{"compound": "Sc₅GeTe₄", "space_group": "I4/m", "system": "(100)-oriented surface, t_film = 9.1 Å", "method": "PET-MAD-S 1.6 (machine-learned potential)", "surface energy [J/m²]": 0.82}
{"compound": "CdO", "space_group": "Pmmn", "system": "neutral Cd vacancy (site 2 of 2), 24-atom cell", "method": "PBE0", "remark": "doubtful: the moment doesn't fit the electron count, so bands are partly filled on this k-mesh", "computed widest gap near the Fermi level [eV]": 0.433, "computed gap between filled and empty levels [eV]": 0.000, "net spin moment of the cell [μB]": 1, "largest spin moment on one atom [μB]": 0.230, "experimental value": "undoped CdO (rock-salt, Fm-3m): band gap = 0.8 eV (298 K, indirect)"}
{"compound": "Al₆AuPd₅", "space_group": "P2/m", "system": "Ag atom occupying a Pd lattice site (Ag_Pd) (site 2 of 3), 1/20 substitution", "method": "PBEsol", "density of states within about 0.4 eV of the Fermi level [states/eV per atom]": 0.278}
{"compound": "NbPtCu", "space_group": "P-6m2", "system": "(11-20) surface, 4.3 Å film", "method": "PBEsol", "work function [eV]": 4.97}
{"compound": "SnZnRh", "space_group": "F-43m", "system": "(110)-oriented surface, t_film = 6.4 Å", "method": "HSE06", "computed band gap [eV]": 0.00}
{"compound": "YLaSiO₅", "space_group": "Pc", "method": "r²SCAN", "formation energy [eV per atom]": -3.61}
{"compound": "KGeCl₃", "space_group": "P2₁/m", "system": "In atom occupying a Ge lattice site (In_Ge), 1/6 substitution", "method": "LDA", "net spin moment of the cell [μB]": 1, "largest spin moment on one atom [μB]": 0.596}
{"compound": "TaNb7As3P5", "space_group": "C2", "system": "neutral Nb vacancy (site 1 of 4), 32-atom cell, from the pure elements", "method": "HSE06", "remark": "doubtful: it includes the strain energy of another functional's geometry", "formation energy [eV]": 4.84}
{"compound": "Al₄YMg", "space_group": "P-3m1", "system": "(10-10)-oriented surface, t_film = 4.8 Å", "method": "r2SCAN+rVV10+SOC", "work function [eV]": 3.60}
{"compound": "Zn₃Cd₂S₂Se₃", "space_group": "R3m", "system": "(11-20)-oriented surface, t_film = 6.0 Å", "method": "BEEF-vdW", "electron affinity [eV]": 4.22}
{"compound": "KRb₄H₅", "space_group": "R-3m", "system": "(11-20)-oriented surface, t_film = 8.3 Å", "method": "LDA", "electron affinity [eV]": 1.14}
{"compound": "NiTiSc", "space_group": "P-62m", "method": "r2SCAN+rVV10", "density of states within about 0.4 eV of the Fermi level [states/eV per atom]": 0.770}
{"compound": "Sc2Pd2Ge3", "space_group": "Cmcm", "system": "(010) surface, 8.8 Å film", "method": "r²SCAN", "mean distance to the nearest neighbour [Å]": 2.579, "distance between the film's outermost nuclei [Å]": 6.853, "shortest distance between two atoms [Å]": 2.447}
{"compound": "CoFe₂", "space_group": "P-6m2", "system": "Cu atom occupying a Co lattice site (Cu_Co), 1/18 substitution", "method": "r²SCAN", "density of states within about 0.4 eV of the Fermi level [states/eV per atom]": 1.000, "spin polarisation near the Fermi level [%]": -72.47, "net spin moment of the cell [μB]": 128, "largest spin moment on one atom [μB]": 2.810}
{"compound": "ZnAgPS₄", "space_group": "I-4", "method": "HSE06", "computed band gap [eV]": 3.64, "experimental value": "ZnAgPS4 (Pna21): optical gap = 2.76 eV (at an unstated temperature)"}
{"compound": "Al₄Cu₂Rh", "space_group": "Cmmm", "method": "LDA", "density of states within about 0.4 eV of the Fermi level [states/eV per atom]": 0.229}
{"compound": "CrWMn2Rh12", "space_group": "I4/mmm", "method": "vdW-DF2", "density of states within about 0.4 eV of the Fermi level [states/eV per atom]": 1.012, "spin polarisation near the Fermi level [%]": 28.07, "largest spin moment on one atom [μB]": 3.111}
{"compound": "Al₂S₃", "system": "sheet", "method": "r2SCAN+rVV10", "electron affinity [eV]": 3.60}
{"compound": "gittinsite (ZrCaSi₂O₇)", "method": "HSE06", "computed widest gap near the Fermi level [eV]": 6.606, "computed gap between filled and empty levels [eV]": 6.606}
{"compound": "Y3ScTe8", "space_group": "C2", "method": "optPBE-vdW", "computed band gap [eV]": 0.00}
{"compound": "BiMg₂SbN₄", "space_group": "Pmn2₁", "method": "LDA", "computed band gap [eV]": 0.77}
{"compound": "AlCoIrHf", "space_group": "I-4m2", "method": "HSE06", "volume [Å³ per atom]": 15.0}
{"compound": "GaCu₂Pt₅", "space_group": "Pbam", "system": "(100)-oriented surface, t_film = 10.7 Å", "method": "HSE06", "density of states within about 0.2 eV of the Fermi level [states/eV per atom]": 0.471}
{"compound": "LaRh2Si2N", "space_group": "I4/mmm", "system": "(100) surface, 4.0 Å film", "method": "HSE06", "work function [eV]": 4.18}
{"compound": "Sc₂AsSe", "space_group": "P6₃/mmc", "system": "Bi atom occupying a Sc lattice site (Bi_Sc), 25% Bi doping", "method": "HISS", "density of states within about 0.4 eV of the Fermi level [states/eV per atom]": 0.289}
{"compound": "Nb₅ZrN₆", "space_group": "P-6m2", "system": "neutral Nb vacancy (V_Nb) (site 3 of 3), relative to the pure elements, supercell of 48 atoms", "method": "HSE06", "remark": "doubtful: it includes the strain energy of another functional's geometry", "formation energy [eV]": 3.08}
{"compound": "Ca3Tl4Al2", "space_group": "C2/m", "method": "r2SCAN+rVV10", "volume [Å³ per atom]": 25.9}
{"compound": "Al₃Nb₅", "space_group": "I4/mcm", "system": "(101)-oriented surface, t_film = 6.8 Å", "method": "r2SCAN+D3(BJ)-ATM", "work function [eV]": 4.38}
{"compound": "CrTlO₂Cl₂", "space_group": "Pmm2", "system": "Co atom occupying a Cr lattice site (Co_Cr), 1/4 substitution", "method": "HISS", "computed widest gap near the Fermi level [eV]": 1.572, "computed gap between filled and empty levels [eV]": 1.206, "net spin moment of the cell [μB]": 11, "largest spin moment on one atom [μB]": 2.656}
{"compound": "WPt8", "space_group": "I4/mmm", "system": "Pd substituting for Pt (next to 10 Pt and 2 W), 1 in 24", "method": "GAM", "remark": "doubtful: it includes the strain energy of another functional's geometry", "substitution energy [eV]": 0.10}
{"compound": "In₂Pd₉Sb", "space_group": "P4/mmm", "system": "Cd atom occupying an In lattice site (Cd_In), 1/8 substitution", "method": "PBEsol", "density of states within about 0.4 eV of the Fermi level [states/eV per atom]": 0.626}
{"compound": "InAg₂Au₃", "space_group": "P-6m2", "system": "(11-20)-oriented surface, t_film = 8.9 Å", "method": "HSE12s", "remark": "doubtful: it includes the strain energy of another functional's geometry", "surface energy [J/m²]": 0.68}